DFT results

1. corderoite (Hg₃S₂Cl₂): r2SCAN+rVV10 V/N 25.5 A^3/atom; vs experiment: volume 25.60 Å³/atom (diffraction)
2. SrPd3B2 [P6/mmm]: PBEsol formation energy -0.36 eV/atom
3. Ba₆Na₂₃B₃₀ [Pmmm, no. 47]: r2SCAN V/N 22.6 A^3/atom
4. CaB2H6 [R-3]: r2SCAN volumetric mass density 1.52 g/cm³, energy of cohesion 3.54 eV/atom
5. RaB2S4 [I4], temperature: 300: r2SCAN+rVV10 highest principal lattice thermal conductivity (LTC) at 300 K from an r2SCAN phonon BTE calculation 15.67 W/(m·K), lowest directional κL at 300 K (r2SCAN+vdW) 1.92 W/(m·K), ratio of the largest to the smallest principal lattice thermal conductivity at 300 K in r2SCAN with van der Waals interactions 8.2, r2SCAN-BTE orientationally averaged lattice thermal conductivity at 300 K in the isotopically pure limit 6.67 W/(m·K), average frequency-normalised phonon broadening at 300 K from r2SCAN including dispersion interactions 1.7 %, fraction of the phonon thermal conductivity carried by interband tunneling at 300 K (r2SCAN BTE) 3 %
6. AlYGeO₅ [Pbam, no. 55]: an optimally tuned hybrid (PBE-based, with a spin-orbit correction) calculated Eg^dir − Eg (optimally tuned hybrid) 0.00 eV
7. V₃MgN₄ [R-3m, no. 166]: r2SCAN modulus of rigidity (G) 137.8 GPa, E-modulus 348 GPa
8. 2H-molybdenum sulfide selenide [P6₃mc, no. 186]: derived from a calculation of masses (PBEsol's bands fitted to HSE06's, with spin-orbit coupling) limited electron density-of-states effective mass (HSE06) 1.77 m_0
9. ThAsPo₃ [P4/nmm, no. 129]: r2SCAN+rVV10 volumetric mass density 9.54 g/cm³, decomposition energy ΔEd (compound minus competing phases) 68 meV per atom, energy of cohesion 4.01 eV/atom, density of states at the Fermi level 0.31 per eV per atom
10. InO(OH) (indium oxyhydroxide) [Pmn2₁, no. 31]: r2SCAN maximum electromechanical coupling coefficient k_t² 5.5 %, maximum longitudinal piezoelectric strain coefficient 4.9 pC/N, maximum longitudinal piezoelectric constant e33 1.09 C m⁻², g33,max 51.0 mV m/N, dh 4.6 pC/N, maximum shear piezoelectric coefficient 5.7 pC/N
11. Ag₃Sr₂Sb [P-6m2, no. 187]: r2SCAN formation energy -0.54 eV/atom
12. ZnGeF₆ (zinc hexafluorogermanate) [R-3, no. 148]: r2SCAN, with polar phonons by Feynman's polaron electron large-polaron effective mass 1.128 m_0
13. TcReV₂ [Fm-3m, no. 225]: r2SCAN 300 K resistivity of 8-nm-wide square nanowires calculated with the r²SCAN functional 23.6 μΩ cm
14. orthorhombic copper(II) sulfide: r2SCAN+rVV10, for the best-conducting or the mean polarisation energy ħω_pl of the lowest plasma resonance (highest-conductivity or mean polarisation) 1.83 eV
15. Pt₃LiB [P-62m, no. 189]: r2SCAN V/N 13.8 A^3/atom; vs experiment: volume 13.63 Å³/atom (diffraction)
16. LiScC₂N₄ [C2/m, no. 12]: rev-vdW-DF2 net spin moment 0.00 Bohr magnetons per atom
17. ZnRb₄O₃ [P6₃/mmc, no. 194], gap: HSE06, wavelength: 589, thickness: 500: r2SCAN with independent particles and HSE06's gap, where absorption reaches 1 per μm photon energy at which the absorption coefficient reaches 1 μm⁻¹ 1.73 eV
18. Zr₂AsPo₂ [R-3m, no. 166]: r2SCAN+rVV10 volumetric mass density 8.20 g/cm³, decomposition energy ΔEd (compound minus competing phases) -30 meV per atom, energy of cohesion 5.00 eV/atom, density of states at the Fermi level 0.38 per eV per atom
19. CaPdTl [P-62m]: PBEsol, fully quasi-harmonic full-QHA αV/3 at 300 K (PBEsol) 19.8 ppm/°C
20. zircon-type hafnium silicate: r2SCAN+rVV10 V/N 10.7 A^3/atom; vs experiment: volume 10.73 Å³/atom (diffraction)
21. Ag₂SrBr₄ [I4/mmm, no. 139]: r2SCAN (remark: without LO-TO splitting) highest-frequency Γ mode without LO–TO splitting 179 1/cm
22. Pt₄CsSi₄ [I4/m, no. 87]: r2SCAN+rVV10, for the best-conducting or the mean polarisation threshold energy for interband transitions to give ε″ = 1 (most conductive or averaged polarisation) 0.53 eV, energy ħω_pl of the lowest plasma resonance (highest-conductivity or mean polarisation) 21.98 eV
23. Na2BaUOS4 [P4/m]: r2SCAN, of the electrons alone, at long wavelengths refraction index 2.482, n_max − n_min 0.382
24. MoScC₂ [P6₃/mmc, no. 194]: r2SCAN rms electron velocity at the Fermi level 3.30 10⁵ m/s